First-principles data

vdW-DF-cx predicts that HfZrZn2 (space group Fm-3m) has a density of states within about 0.2 eV of the Fermi level of 0.255 states/eV per atom and a mean Fermi velocity of 3.927 10⁵ m/s.
MACE-MPA-0 (machine-learned potential) gives the Rh-Au-Zn compound RhAu2Zn3 (space group P4/mmm) a formation energy of -0.30 eV per atom.
DFT (r2SCAN) predicts that MnCuFe2Pt2Ni6 (space group I4mm) has a net magnetic moment of 1.24 μB per atom.
DFT (PBEsol) gives YNi2In (space group R-3m) an elastic constant C13 of 56.06 GPa, an elastic constant C33 of 61.73 GPa, an elastic constant C44 of 41.58 GPa, a Drude plasma energy (mean over directions) of 5.439 eV, a Drude plasma energy (in the basal plane) of 6.005 eV and a Drude plasma energy (along c) of 4.077 eV.
MACE-MPA-0 (machine-learned potential) gives the Pd-Sn compound Pd7Sn (space group Fm-3m) (remark: without LO-TO splitting) a highest zone-center phonon frequency of 204 cm⁻¹.
HSE12s predicts that O1 S3 Si2 (space group C2) (remark: without LO-TO splitting) has a highest zone-center phonon frequency of 1006 cm⁻¹.
r²SCAN+D3(BJ) gives cadmium magnesium zinc selenide (Cd2MgZn3Se6) (space group P1) a calculated band gap of 1.76 eV.
hybrid DFT (HSE06) gives the Ir-Al compound IrAl3 (space group P-3m1) a calculated band gap of 0.00 eV.
DFT (r2SCAN) gives calcium silver zinc silicide (CaAgZnSi2) (space group I-4m2) ((001) plane strained biaxially by +1.5%) (remark: without LO-TO splitting) a highest zone-center phonon frequency of 458 cm⁻¹.
Stillinger-Weber (force field) predicts that CdHg3Zn2Te6 (space group P3m1) has a volume of 31.8 Å³ per atom.
DFT (r2SCAN) predicts that half-Heusler ScAuSn has a volume of 22.6 Å³ per atom. Measurements on it find a volume of 22.04 Å³/atom (diffraction).
r²SCAN+D3(BJ) gives barium bismuth oxide (BaBi2O4) (space group C2/m) (P = 4.5 GPa) a lattice constant a of 18.94 Å, a lattice constant b of 4.362 Å, a lattice constant c of 5.794 Å, a density of 8.594 g/cm³, a mean distance to the nearest neighbour of 2.140 Å and a shortest distance from Bi to its first shell of neighbours of 2.013 Å.